Computed values

At the GGA-PBEsol level, SbTe5 (space group P2/m) (+3% biaxial strain in the (001) plane) shows a volume of 31.8 Å³/atom. At the PET-OMat-S (machine-learned potential) level, Bi2CaZr (space group R-3m) (+1.2% uniaxial strain parallel to [1-100]) shows a volume of 30.4 Å³/atom. At the r²SCAN level, Sc2Zr2Si3GeAs4 (space group Fmm2) shows a volume of 18.5 Å³/atom. According to GGA-PBEsol, RuNiCuAl3 (space group P4mm) has a volume of 12.7 Å³/atom. At the r²SCAN+D4 level, In3Ga2P2Sb3 (space group R3m) (-0.5% uniaxial strain along [0001]) shows a volume of 28.5 Å³/atom. At the GGA-PBEsol level, fergusonite LuNbO4 (space group C2/c) (+1.6% uniaxial strain along [100]) shows a volume of 11.7 Å³/atom. At the DFT-LDA level, HfInLiPt (space group F-43m) shows a volume of 16.1 Å³/atom. According to r²SCAN+SOC, Ag4SrAs2 (space group R-3m) has a volume of 21.0 Å³/atom. At the r²SCAN+D3(BJ) level, HfS2Se2Te2Zr2 (space group Cm) (under biaxial strain of -1.2% in the (001) plane) shows a volume of 26.4 Å³/atom. At the PET-OMat-S (machine-learned potential) level, Ta3Zn (space group Pm-3n) shows a volume of 17.4 Å³/atom. According to GGA-PBEsol, O4PdTe (space group C2/c) has a volume of 16.2 Å³/atom. At the GGA-PBEsol level, SnTi6Zn (space group Pm-3) shows a volume of 16.5 Å³/atom. According to DFT-LDA, Br2Cl4Cs2Sn (space group I4/mmm) has a volume of 29.1 Å³/atom. At the HSE06+D3(BJ) level, ferrous sulfide (FeS) (space group P4/nmm) shows a volume of 14.7 Å³/atom. When it is measured, the volume is 16.98 Å³/atom (diffraction). At the PBE0 level, GaInLa2O6 (space group R-3) shows a volume of 12.9 Å³/atom. According to GGA-PBEsol, AgHgNaSeSiTe3 (space group P1) has a volume of 29.2 Å³/atom.